CuCrO2 (R-3m) was studied in r2SCAN+rVV10, where its formation energy per atom equals -1.79 eV/atom. In experiments on CuCrO2 (R-3m), the formation enthalpy is -670.8 kJ/mol (delafossite 3R, powder, 298 K, third-law analysis of literature emf data with measured heat capacity).
tetragonal Mn₄SnTe₂ (No. 129) was studied in r2SCAN+rVV10, where its formation energy per atom equals -0.28 eV/atom.